Calculated properties

We ran r2SCAN meta-GGA on Ba3Sn4 (P42/mnm, #136) and found that its calculated spin-orbit-corrected direct band-gap energy is 0.46 eV.
We ran r2SCAN+rVV10 on Tl2CdInCl5 (Immm, #71) and found that its energy offset between the first and second valence bands is 0.38 eV.
When Ba6Ru3O12Cl2 (P-3m1, #164) is calculated with r2SCAN meta-GGA, the mean Ba Bader volume is 24.5 Å³, the mean Ru Bader volume is 10.0 Å³, the mean O Bader volume is 13.8 Å³ and the mean Cl Bader volume is 37.7 Å³.
We ran r2SCAN meta-GGA on BaAl3Si (I4mm, #107) and found that its bulk modulus K is 58 GPa.
When SrZrRh (P4/nmm) is calculated with r2SCAN meta-GGA, the lightness (L*) is 70, the colour parameter a* is 2, the CIELAB b* (+ yellow, − blue) is -5 and the C* value in CIELAB color space is 5.
We ran r2SCAN+rVV10 on Sr2SnSe4 (P21/m, #11) and found that its energy offset between the first and second valence bands is 0.26 eV.
When NaUI4 (C2/m, #12) is calculated with r2SCAN+rVV10, the unsigned on-site spin magnetic moment (U, w/ SOC) is 2.72 μB and the total ms (with SOC) is 2.90 μB per formula unit.
We ran HSE06 hybrid DFT on double perovskite Ca3WO6 and found that its calculated band gap is 4.70 eV. Experiment gives it a band gap of 3.6 eV (powder, diffuse reflectance).
When Zr2FeP (P21/m, #11) is calculated with r2SCAN meta-GGA, the nearest-neighbour bond length d(Fe–P) is 2.35 angstrom and the nearest-neighbour bond length d(Zr–Fe) is 2.67 angstrom.
When BaCoTeO6 (C2, #5) is calculated with HSE06 hybrid DFT, the magnitude of the largest Co magnetic moment within atomic spheres is 0.96 μB.
When YPt7Si2 (I4/mmm, #139) is calculated with r2SCAN meta-GGA, the mean Bader effective charge QB of Y is 1.81 e, the mean Bader effective charge QB of Pt is -0.72 e and the mean Bader effective charge QB of Si is 1.61 e.
We ran r2SCAN+U on K3USi2O8 (P-3m1) and found that its mean K Bader volume is 20.4 Å³, its mean U Bader volume is 15.3 Å³, its mean Si Bader volume is 2.8 Å³ and its mean O Bader volume is 17.6 Å³.